Computed values

With GGA-PBEsol, we obtain for Co₇Mo₃W₃ in #160 (on the lattice of Nb3Mo3Co7) a density of states within about 0.4 eV of the Fermi energy of 1.137 states/eV per atom, a spin polarisation of the electronic states near the Fermi level of -4.27 % and a maximum spin magnetic moment on a single atom of 0.865 μB.

With PET-OMat-S (machine-learned potential), we obtain for NiIr in #123 a C44 of 174.5 GPa, a Poisson's ratio from the Hill-averaged bulk and shear moduli of 0.298, a speed of sound (longitudinal, polycrystalline) of 5.131 km/s, a transverse acoustic velocity vT in polycrystalline form of 2.753 km/s and a θD from the mean sound velocity of 392.1 K.

Calculations on an ultrathin sheet of ordered WSe₁.₅S₀.₅ (+1.2% biaxial strain in its plane) with GGA-PBEsol (remark: doubtful) yield an ionisation energy of 5.2 eV.

Calculations on ilmenite-type NiMnO₃ in #148 (+1.6% biaxial strain in the (0001) plane) with r²SCAN yield a magnetic moment per atom of 0.2 μB/atom. When unstrained NiMnO3 (R-3) is measured, the saturation moment per atom is 0.152 μB (0 K).

Calculations on MoTaS₄ in #187 with GGA-PBEsol (remark: doubtful: it includes the strain energy of another functional's geometry) yield a ΔEf of -1.0 eV/atom.

Calculations on Ga2PAs in Pmn21 (-1% biaxial strain in the (001) plane) with MACE-MPA-0 (machine-learned potential) (remark: without LO-TO splitting) yield a highest phonon wavenumber at q = 0 (without LO–TO splitting) of 348 cm⁻¹.

Calculations on CdZnSe2 in P-4m2 with MACE-MPA-0 (machine-learned potential) yield a Hill shear modulus of 17.82 GPa, a Young's modulus (Voigt–Reuss–Hill average) of 47.48 GPa, a C11 of 76.95 GPa, a C12 of 21.73 GPa, a C13 of 40.99 GPa and a C33 of 63.98 GPa.

With GGA-PBEsol, we obtain for Al₂ScF₉ in #123 a hole conductivity effective mass (directional harmonic mean) of 2.724 m_e.

With GGA-PBEsol, we obtain for Sn5S2Se2Te in Imm2 (+0.75% biaxial strain in the (010) plane) a longest Sn–X distance (X = first-shell neighbor) of 3.174 Å and a strain along the (010) plane normal of -0.103 %.

Calculations on AlInSc₂O₆ in #146 (-2% biaxial strain in the (0001) plane) with GGA-PBEsol yield a strain-induced change in total energy of 11.69 meV atom⁻¹ and an average in-plane stress (tensile positive) of -8.383 GPa.

Calculations on Co3PdFe2 in P3m1 with GGA-PBEsol yield a density of states within about 0.2 eV of the Fermi energy of 1.001 states/eV per atom, a spin polarisation of the electronic states near the Fermi level of -64.66 % and a maximum spin magnetic moment on a single atom of 2.580 μB.

Calculations on NiPtIr₂Fe₄ in #12 with GGA-PBEsol yield a density of states within about 0.2 eV of the Fermi energy of 1.068 states/eV per atom, a spin polarisation of the electronic states near the Fermi level of 4.89 % and a maximum spin magnetic moment on a single atom of 2.592 μB.

Calculations on Cr₄MgSe₈ in #160 with r²SCAN (remark: doubtful: it includes the strain energy of another functional's geometry) yield a ΔEf of -0.8 eV/atom.

Calculations on AlCu₂Ag in #225 with EAM (force field) (remark: without LO-TO splitting) yield a highest phonon wavenumber at q = 0 (without LO–TO splitting) of 226 cm⁻¹.

Calculations on C40 CrSi₂ (-2.25% biaxial strain in the (0001) plane, other dimensions held) with GGA-PBE yield an average nearest-neighbour interatomic distance of 2.461 Å, a shortest center-to-vertex distance in the Cr coordination polyhedron of 2.463 Å and a longest Cr–X distance (X = first-shell neighbor) of 2.495 Å.

Calculations on HfAl₂BaO₆ in #44 with LDA yield a calculated band gap of 3.8 eV.

Calculations on Cd₃S₂Se in #156 (+2% uniaxial strain along [0001]) with GGA-PBEsol yield an average lateral strain of -0.615 %.

Calculations on AlGa₆P₂As₅ in #8 (+1% uniaxial strain along [100]) with SevenNet-l3i5 (machine-learned potential) yield a strain-induced change in total energy of 0.469 meV atom⁻¹ and a σ_uniaxial (tensile > 0) of 0.671 GPa.

Calculations on YSc3AlN5 in Cm with HSEsol yield a calculated minimum vertical band gap of 2.252 eV.

With GGA-PBE, we obtain for ordered W₀.₈₇₅Mo₀.₁₂₅ in #12 an a-axis lattice constant of 5.511 Å, a length of lattice vector b of 18.02 Å, a length of lattice vector c of 2.756 Å, a mass per unit volume of 17.80 g cm⁻³, an average nearest-neighbour interatomic distance of 2.754 Å and an angle between the a and c axes of the conventional cell of 109.5 degrees.

With GGA-PBEsol, we obtain for InSc₂YN₄ in #10 (+2.25% biaxial strain in the (001) plane, other dimensions held) an average nearest-neighbour interatomic distance of 2.303 Å, a shortest center-to-vertex distance in the N coordination polyhedron of 2.261 Å and a longest N–X distance (X = first-shell neighbor) of 2.432 Å.

Calculations on RuCoGeSi in #31 with MACE-MPA-0 (machine-learned potential) (remark: without LO-TO splitting) yield a highest phonon wavenumber at q = 0 (without LO–TO splitting) of 405 cm⁻¹.

Calculations on V in Im-3m with GGA-PBEsol yield a density of states within about 0.2 eV of the Fermi energy of 1.714 states/eV per atom, a mean carrier speed at the Fermi energy of 4.092 10⁵ m/s, a Drude plasma energy ħω_p averaged over directions of 8.439 eV and a direction-averaged resistivity scaling figure of merit (ρ0λ) of 3.357 10⁻¹⁶ Ω m². As measured, it has a plasma energy of 5.29 eV (from infrared Drude fit, optical).

Calculations on Cu2Ga2S3Se in Pc with GGA-PBEsol yield a ΔEf of -0.6 eV/atom.

Calculations on alpha-BeO (+3% uniaxial strain along [0001], other dimensions held) with GW (G0W0@PBE) yield a calculated band gap of 9.9 eV. Measurements on unstrained BeO (wurtzite, P63mc) find a band gap of 10.5 eV (approximate value).

With PET-OMAD-S (machine-learned potential), we obtain for PtSn₃S₈ in #166 (-0.8% biaxial strain in the (0001) plane) a strain-induced change in total energy of 0.764 meV atom⁻¹ and an average in-plane stress (tensile positive) of -0.674 GPa.

With AM05, we obtain for L10 PdFe in #123 (at 10 GPa) an atomic volume of 13 Å³ per atom.

With PET-OMAD-S (machine-learned potential), we obtain for beta-GeTe an atomic volume of 26 Å³ per atom. Experimentally, GeTe (Fm-3m) has a volume of 27.27 Å³/atom (diffraction).

Calculations on VTiN₂ in #25 (+2% biaxial strain in the (010) plane, other dimensions held) with LAK yield a density of states within about 0.2 eV of the Fermi energy of 0.806 states/eV per atom, a mean carrier speed at the Fermi energy of 1.973 10⁵ m/s, a strain-induced change in total energy of 17.22 meV atom⁻¹ and an average in-plane stress (tensile positive) of 14.42 GPa.

Calculations on NiPd in #166 (-2% biaxial strain in the (0001) plane) with MEAM (force field) yield a strain-induced change in total energy of 12.55 meV atom⁻¹ and an average in-plane stress (tensile positive) of -8.119 GPa.

Calculations on zinc-blende CdS in F-43m with GGA-PBEsol yield an atomic volume of 25 Å³ per atom. As measured, it has a volume of 24.81 Å³/atom (diffraction).

Calculations on ordered Ge₀.₅Si₀.₅O₂ in #65 with GGA-PBE yield a ΔEf of -2.1 eV/atom.